Computed values

crystal	lab value	theory	mean atomic volume [Å^3/atom]
face-centered cubic Au	volume 16.96 Å³/atom (diffraction)	revPBE	18.6